DFT results

[r²SCAN+SOC] orthorhombic Ba2Tl2O5 (space group Ima2): atomic volume = 18 Å3/atom; vs observed: Ba2Tl2O5 (Pnma): volume = 18.17 Å³/atom (diffraction)
[LDA] rhombohedral Hf2Mn3Ga (space group R-3m): atomic volume = 14 Å3/atom
[PBEsol] trigonal WMo2AlN4 (space group P3m1): atomic volume = 11 Å3/atom
[SCAN+rVV10] trigonal Sn2PtTe6 (space group P-3m1): atomic volume = 29 Å3/atom
[r²SCAN] monoclinic In2AlP2As (space group Cm): atomic volume = 25 Å3/atom
[r²SCAN] tetragonal Ag8Ge (space group I4/mmm): atomic volume = 17 Å3/atom
[vdW-DF3-opt1] tetragonal Hf2MoAg (space group P4/mmm): atomic volume = 18 Å3/atom
[PET-OMAD-S (machine-learned potential)] tetragonal Mg3ZnO4 (space group P4/nmm), -1.5% biaxial strain in the (001) plane: atomic volume = 9 Å3/atom
[SevenNet-0 (machine-learned potential)] orthorhombic RbO2Cl (space group Cmcm) (remark: doubtful: it relaxed to a cell whose proportions differ from the given one's by over 8%): atomic volume = 22 Å3/atom
[r²SCAN+rVV10] monoclinic BaTa2O6 (space group C2/m): atomic volume = 15 Å3/atom
[HSEsol] tetragonal Sc8Zr2ZnIn (space group I4/mmm): atomic volume = 23 Å3/atom
[MACE-MPA-0 (machine-learned potential)] LaLuCu2O2Se2 (space group P4mm), -1% biaxial strain in the (100) plane: atomic volume = 17 Å3/atom
[PET-OMat-S (machine-learned potential)] CsLiTe (space group Pnma): atomic volume = 41 Å3/atom
[r²SCAN] GaAl2PSb2 (space group P3m1), +3.6% biaxial strain in the (0001) plane: atomic volume = 28 Å3/atom
[r²SCAN+SOC] rhombohedral MgLu2GeO6 (space group R3), -2.4% biaxial strain in the (0001) plane: atomic volume = 11 Å3/atom
[PBEsol] orthorhombic MgTi2Ta (space group Cmmm): atomic volume = 18 Å3/atom